Computed values

crystal & symmetry & case & method & V/N [Å^3/atom] & experiment \\
\hline
Zn2As2O7 & C2/m & - & PET-OMat-S (machine-learned potential) & 12.5 & Zn2As2O7 (C2/c): volume = 12.13 Å³/atom (240 K, diffraction) \\
Ge5C3 & Pm & - & DFT (PBEsol) & 14.2 & - \\
Ga2AlNSb2 & Imm2 & - & PET-OMat-S (machine-learned potential) & 22.3 & - \\
Pt3Al & Pm-3m & - & CHGNet 0.3.0 (machine-learned potential) & 15.1 & - \\
Bi2O2Te & R3m & - & rev-vdW-DF2 & 21.5 & - \\
Zn3InGaO6 & R3m & - & AM05 & 11.8 & - \\
BC8 Ge & - & - & WC & 21.0 & Ge (Fd-3m): volume = 22.63 Å³/atom (298 K, diffraction) \\
TiTaN2 & P-6m2 & at 4 GPa & DFT (PBEsol) & 9.8 & - \\
O3-NaCoO2 & - & +3% strain applied along the [1-100] axis & WC & 9.5 & - \\
Ba2TiSnO6 & P4mm & +3% strain applied along the [110] axis & DFT (PBEsol) & 13.7 & - \\
NbCrSi & P-62m & - & PET-OMat-S (machine-learned potential) & 14.2 & - \\
Ta5MoC6 & C2/m & at 5 GPa & DFT-LDA & 10.5 & - \\
FeCo4 & I4/mmm & - & MACE-MPA-0 (machine-learned potential) & 11.2 & - \\
alpha-quartz GeO2 & P3221 & -1.5% uniaxial strain along [1-100] & rigid-ion Morse (force field) & 16.3 & unstrained GeO2 (P3121): volume = 13.54 Å³/atom (298 K, diffraction) \\
AgPbSi & P6_3/mmc & - & PET-MAD-S 1.6 (machine-learned potential) & 21.9 & - \\
C54 TiSi2 & Fddd & -2.4% biaxial strain in the (010) plane & DFT (PBE) & 13.6 & unstrained TiSi2 (Fddd): volume = 14.14 Å³/atom (diffraction) \\
Cd3PSb & Pmm2 & - & DFT (PBEsol) & 26.3 & - \\
ScNbO4 & P-4m2 & - & r2SCAN meta-GGA & 10.6 & - \\
Pb2SeTe & R-3m & - & revPBE & 33.3 & - \\
ordered Si0.5Ge0.5 & P3m1 & - & Tersoff (force field) & 21.3 & - \\
α-Ga2O3 & R-3c & - & DFT (PBE) & 10.1 & Ga2O3 (C2/m): volume = 10.44 Å³/atom (273 K, diffraction) \\
FeNi2 & Cmcm & - & SevenNet-0 (machine-learned potential) & 11.1 & - \\
LiAuSn2 & P-3m1 & -1% strain applied along the [0001] axis & CHGNet 0.3.0 (machine-learned potential) & 23.6 & - \\
ordered Hf0.5Zr0.5O2 & Pmmn & biaxially strained by +2% in the (001) plane & DFT (PBEsol) & 11.3 & - \\
SrCaZr2O6 & I-42m & -2% uniaxial strain along [001] & SevenNet-l3i5 (machine-learned potential) & 13.9 & - \\
Ta2Nb3TiC6 & Pm & - & PET-OMat-S (machine-learned potential) & 11.2 & - \\
delta-TiH2 & Fm-3m & -1.2% uniaxial strain along [111] & DFT-LDA & 6.8 & unstrained TiH2 (Fm-3m): volume = 7.42 Å³/atom (diffraction) \\
Ga3Al3N5Sb & P3m1 & - & PET-OMat-S (machine-learned potential) & 13.7 & - \\
TaW3GeSi7 & Cm & +3% uniaxial strain along [010] & r2SCAN meta-GGA & 14.1 & - \\
ordered Zr0.5Ti0.5Si2 & C2/m & - & SevenNet-0 (machine-learned potential) & 15.6 & - \\
Au5Ga & R32 & biaxially strained by +2% in the (11-20) plane & DFT (PBEsol) & 17.0 & - \\
CdZnTe2 & P-4m2 & - & DFT (PBE) & 32.7 & - \\